GLLB-SC predicts that an ultrathin sheet of monoclinic hafnium tin selenide (HfSnSe4) [C2/m] (1L) has a reciprocal of the direction-averaged inverse hole effective mass of 0.309 m_0.
PBE gives a neutral Si monovacancy in monoclinic In1 O7 Sc1 Si2 [C2] (supercell size: 33 atoms, reference: pure elements) (remark: doubtful: it includes the strain energy of another functional's geometry) an E_form of 14.39 eV.
rSCAN gives hexagonal intermetallic GdNi5 [P6/mmm] a theoretical electronic band gap of 0.00 eV.
r2SCAN predicts that a neutral Al monovacancy in Zr2AlC MAX phase (supercell size: 32 atoms, reference: pure elements) has an E_form of 2.54 eV.
mBJ gives monoclinic Ge1 Mg2 N4 Sn1 [Pc] a theoretical electronic band gap of 2.91 eV.
PBE predicts that tetragonal intermetallic MnFeCo2 [P4/mmm] (remark: doubtful: it includes the strain energy of another functional's geometry) has a mixing enthalpy with respect to P4/mmm MnFe3 and P4/mmm MnCo3 of -100.1 meV/atom.
MACE-MPA-0 (machine-learned potential) gives the (110) facet of orthorhombic titanium vanadium germanide (TiVGe4) [F222] (8.5 Å thick layer) a surface formation energy of 1.58 J/m2.
r2SCAN predicts that a Sn-for-Sb substitution (site 1 of 2) in a sheet of Ge1 S2 Sb2 Te2 (with 12.5% tin) (remark: doubtful) has a work function of 5.05 eV.
PBEsol predicts that the (010) facet of orthorhombic titanium niobium oxide (TiNbO4) [Cmmm] (6.7 Å thick layer) has an average DOS within approximately ±0.2 eV of the Fermi level of 0.626 states/eV per atom.
optB88-vdW gives the (100) facet of orthorhombic Ge1 Ni2 Si1 Ti2 [Pmn2_1] (7.3 Å thick layer) (remark: doubtful: it includes the strain energy of another functional's geometry) a surface formation energy of 2.51 J/m2.
PBE+D3(BJ) gives a sheet of InGaSe2 [C2/m] (4 layers) a cleavage energy of 0.47 J/m2.
r2SCAN gives SnGeTi2O8 [Pmmm] a bulk elastic modulus of 229 GPa.
mBJ gives a Pb-for-Cr substitution in tetragonal CdCr2Se4 (cadmium chromium selenide) [I4_1/amd] (1 in every 8 substituted) a total magnetic moment per cell of 20 Bohr magnetons and a largest local magnetic moment (spin contribution) of 2.880 Bohr magnetons.
WC predicts that the (10-11) facet of ε-indium sulfide (5.5 Å thick layer) (remark: doubtful: it includes the strain energy of another functional's geometry) has a surface formation energy of 0.41 J/m2.
revPBE+D3(BJ) gives a sheet of 6R-PbI2 [R-3m] (2 layers) a VBM depth below vacuum of 6.12 eV.
HSE06@PBE predicts that the (11-20) facet of trigonal Al1 As2 Ga2 P1 [P3m1] (7.9 Å thick layer) has a theoretical minimum direct band gap of 2.137 eV.
PBE predicts that the (111) facet of diamond cubic silicon (d_slab = 9.5 Å, hydrogen termination) has a theoretical minimum direct band gap of 1.748 eV. In experiments on bulk Si (diamond, Fd-3m), the smallest direct gap is 3.4 eV (approximate).
PBEsol predicts that the (010) facet of monoclinic Ba1 C1 Cl1 N1 S1 [P2_1/m] (4.6 Å thick layer) has a surface formation energy of 0.21 J/m2.
r2SCAN predicts that a neutral O interstitial in Li2SiO3 [Cmc21] (48-atom cell, from the pure elements) has an E_form of 2.09 eV.
PBEsol predicts that a neutral Sn monovacancy (site 1 of 2) in monoclinic ordered Sn0.75Si0.25O2 [C2/m] (36-atom host supercell) has a total magnetic moment per cell of 3.977 Bohr magnetons and a largest local magnetic moment (spin contribution) of 0.662 Bohr magnetons.
PBEsol+U predicts that a N-for-O substitution (next to 2 Nb) in orthorhombic lead iron niobium oxide (Pb2FeNbO6) [Pmm2] (with 16.7% nitrogen) (remark: not the ground state; doubtful: the moment doesn't fit the electron count, so bands are partly filled on this k-mesh) has a theoretical widest DOS gap near the Fermi level E_F of 0.551 eV and a theoretical HOMO-LUMO gap of 0.000 eV. Measurements on undoped PbFe0.5Nb0.5O3 (perovskite, Cm) find a band gap of 2.67 eV (ceramic).
MACE-MPA-0 (machine-learned potential) predicts that NaSnBi2 [P4/mmm] (remark: doubtful: the cell and its end members may not have kept one structure) has a mixing enthalpy with respect to Pm-3m NaSn3 and Pm-3m NaBi3 of -1.908 meV/atom.
PBEsol predicts that the (11-20) surface of SrAlSi [P-6m2] (6.4 Å film) has a surface formation energy of 1.04 J/m2.
PBEsol predicts that a C-for-N substitution in hexagonal ZrN (zirconium nitride) [P6_3/mmc] (biaxial ε_∥ = +0.8% on (0001), doping level 1/18) has a substitution energy of 2.19 eV.
r2SCAN gives BaSnGe2 [Cmcm] (remark: doubtful: it includes the strain energy of another functional's geometry) a formation energy of -0.35 eV per atom.
LDA predicts that the (100) facet of orthorhombic ordered In0.2Ga0.8As [Imm2] (6.2 Å thick layer) has a surface formation energy of 0.80 J/m2.
HSE06 predicts that cubic ZrNF (zirconium nitride fluoride) [F-43m] has a theoretical minimum direct band gap of 5.300 eV.
PBE+D3(BJ) gives an ultrathin sheet of rhombohedral Bi2 S1 Se1 Te1 [R3m] (2-layer stack) a theoretical minimum direct band gap of 0.780 eV.
PBE predicts that a Sr-for-Y substitution in hexagonal intermetallic La3Y [P6_3/mmc] (1 in every 6 substituted) has an average DOS within approximately ±0.4 eV of the Fermi level of 1.769 states/eV per atom.
r2SCAN gives an ultrathin sheet of ordered MoTe1.25Se0.75 (remark: doubtful) an electron affinity χ of 4.00 eV.
PBE+D3(BJ) gives an ultrathin sheet of monoclinic Ge1 I3 Na1 [P2_1/m] (2-layer stack) an electron affinity χ of 3.33 eV.
PBE gives the (11-20) facet of rhombohedral AgBiS2 (silver bismuth sulfide) [R-3m] (4.0 Å thick layer) a VBM depth below vacuum of 4.81 eV.